Computed values

trigonal SnCd2MgS4 (space group P3m1); r2SCAN meta-GGA; effective mass of electrons 0.80 mₑ
CoCu (space group R-3m); optB88-vdW; average DOS within approximately ±0.2 eV of the Fermi level 0.993 states/eV per atom; avg. Fermi velocity vF 3.388 10⁵ m/s; spin polarisation near the Fermi level -65.62 %; largest atomic spin magnetic moment 1.541 Bohr magnetons
hexagonal Ga2NP (space group P-6m2); optB88-vdW (remark: doubtful: it includes the strain energy of another functional's geometry); formation energy from the elements 0.32 eV/atom
Ni4FePt3 (space group I4/mmm); GGA-PBEsol; D(EF) 1.194 states/eV per atom; largest atomic spin magnetic moment 3.099 Bohr magnetons
rhombohedral GaInSc2O6 (space group R3), +2.4% [11-20] uniaxial strain, lateral dimensions fixed; GGA-PBEsol; uniaxial stress σ (positive in tension) 7.220 GPa
fct PtFe; r2SCAN meta-GGA; average DOS within approximately ±0.2 eV of the Fermi level 0.568 states/eV per atom; avg. Fermi velocity vF 5.864 10⁵ m/s; spin polarisation near the Fermi level -49.00 %; largest atomic spin magnetic moment 3.162 Bohr magnetons [expt.: ordered moment = 2.8 μB (for Fe, by neutron diffraction, on a bulk sample)]
trigonal Nb2FeSr3O9 (space group P-3m1); PBE+U; net spin moment 0.27 μ_B/atom
MoSSe, 2D sheet; optB86b-vdW; valence band maximum below the vacuum level 5.74 eV
hexagonal MoWS4 (space group P-6m2); r2SCAN+D3(BJ); formation energy from the elements -1.03 eV/atom
monoclinic Hg5Se2Te3 (space group Cm), with the lattice vectors of Cd5Se2Te3; r2SCAN meta-GGA; nearest-neighbor distance averaged over all atoms 2.728 angstrom; mean Hg-site bond distance (CN = 4) 2.768 angstrom
rhombohedral AlGaIn2O6 (space group R3); r2SCAN meta-GGA; theoretical energy gap 2.83 eV
monoclinic TiSiO4 (space group P2), -3.6% [010] uniaxial strain, lateral dimensions fixed; SCAN; effective mass of electrons 1.83 mₑ
rhombohedral Mg2AsBr (space group R3m), at 8 GPa; GGA-PBE; a 4.264 angstrom; length of lattice vector c 18.11 angstrom; crystallographic density Dx 3.554 g/cm^3; nearest-neighbor distance averaged over all atoms 2.487 angstrom; shortest bond length from Mg to its first coordination sphere 2.431 angstrom; longest Mg–X distance (X = first-shell neighbor) 2.462 angstrom
monoclinic AlGa3P2As2 (space group Cm), +0.75% [001] uniaxial strain; GGA-PBE; frequency of the lowest Γ-point optical mode (negative values denote imaginary frequencies) 65.71 cm-1
SnPtTe4, sheet; GGA-PBE; electron affinity (EA) 4.77 eV
tetragonal Li3Ag2F5 (space group I4/mmm); GGA-PBEsol (remark: doubtful); average DOS within approximately ±0.2 eV of the Fermi level 0.223 states/eV per atom